First-principles data

InSbSe₂ [P4/mmm] | LDA (remark: doubtful) | formation energy -0.29 eV/atom
Hf2Zr3NbN6 [P-62m] | SevenNet-l3i5 (machine-learned potential) | bulk modulus 273 GPa
MgCd2Zn3Te6 [Pmm2] | GGA-PBEsol | volume 30.8 Å³/atom
TiVRuC [P-3m1] | optB86b-vdW | density of states within about 0.2 eV of the Fermi level 0.702 states/eV per atom
VS [P6̄m2] | HSE | density of states within about 0.2 eV of the Fermi level 0.484 states/eV per atom | mean Fermi velocity 6.001 10⁵ m/s
L12 GaFe₃ | PBEsol+DMFT | largest lasting moment of a d shell in the paramagnet 1.769 μB | largest instantaneous moment of a d shell 2.320 μB
InSc₂YN [P4/mmm], +1.5% strain applied along the [110] axis | MS-B86bl | density of states within about 0.2 eV of the Fermi level 0.488 states/eV per atom | energy relative to the unstrained cell 2.306 meV/atom | uniaxial stress, positive in tension 2.964 GPa
BaAg₂GeCl₆ [R3] | r²SCAN+rVV10+SOC (remark: doubtful) | hole mass (harmonic mean over directions) 1.847 m_e
Sb₃Se₂ [R3̄m], constrained to the Sb₃Te₂ lattice | LDA | density of states within about 0.2 eV of the Fermi level 0.662 states/eV per atom
AgCd₃Ca₈ [P422] | r²SCAN (remark: without LO-TO splitting) | highest zone-center phonon 164 cm-1
anti-NiAs-type NbN, P = 10 GPa | revTPSS | volume 10.6 Å³/atom [measured: NbN (P63/mmc) at ambient pressure: volume 10.55 Å³/atom (diffraction)]
Cd₂BaO₃ [Immm] | HSE | theoretical band gap 1.56 eV
AlAuSe₂ [I4̄2d], constrained to the AgAlSe₂ lattice | HSE | theoretical smallest direct gap 1.110 eV
LiAu2Si [Fm-3m] | WC | bulk modulus 116 GPa
TiZr₂Sb [P4/mmm] | r²SCAN | formation energy -0.44 eV/atom
Cu₃Ag₂Co₃ [P3m1] | EAM (force field) | volume 13.2 Å³/atom
Zn₂CdZr [F4̄3m] | LDA | volume 16.7 Å³/atom
1T-PtSe2 [P-3m1] | rVV10 | theoretical band gap 0.00 eV [measured: PtSe2 (1T, P-3m1): band gap 0.62 eV (film, bilayer, scanning tunneling spectroscopy)]
Ga₃YO₆ [R3] | r²SCAN | bulk modulus 191 GPa
ZnRb₄Sb₂ [R3̄m] | r²SCAN | electron effective mass 0.26 m_e
IrLu [P6₃/mmc], +1.2% strain applied along the [0001] axis | GGA-PBEsol | theoretical band gap 0.00 eV
PtCoZnGa [F-43m] | MS-PBEl (remark: not the ground state) | density of states within about 0.2 eV of the Fermi level 0.400 states/eV per atom | mean Fermi velocity 7.133 10⁵ m/s | spin polarisation near the Fermi level -16.82 % | largest spin moment on one atom 1.455 μB
3R-CuLaO₂ | HSE | theoretical band gap 3.96 eV
Sr₄AsBiO [I4mm] | HISS | volume 29.7 Å³/atom
SnBiTlHgBr₄ [Cm] | r²SCAN | volume 37.2 Å³/atom
rhombohedral Bi₂Te₃ [R3̄m], -3% strain applied along the [112̄0] axis | SevenNet-l3i5+D3(BJ) (machine-learned potential) (remark: without LO-TO splitting) | highest zone-center phonon 141 cm-1 [measured: unstrained Bi2Te3 (R-3m): highest zone-centre phonon 134 cm⁻¹ (single crystal, 298 K, A1g Raman mode, bulk, Raman spectroscopy)]
SrGe₂Se₃ [P3̄m1] | optB88-vdW | electron effective mass 0.19 m_e
PbLi₂Te₃ [Imm2] | PET-OMat-S (machine-learned potential) | volume 34.3 Å³/atom
Pb₂SeS₃ [Fmm2] | GGA-PBEsol | formation energy -0.33 eV/atom
AlCu₂Ta [P4/mmm] | LDA | lowest optical phonon at the zone centre (negative if imaginary) 134.6 cm⁻¹
wurtzite AlSb [P63mc], +1.5% biaxial strain in the (0001) plane, other dimensions held | GGA-PBEsol | theoretical band gap 0.79 eV [measured: unstrained AlSb (F-43m): band gap 1.6 eV]
Mg₂CdSTe₂ [C222] | GGA-PBEsol (remark: without LO-TO splitting) | highest zone-center phonon 300 cm-1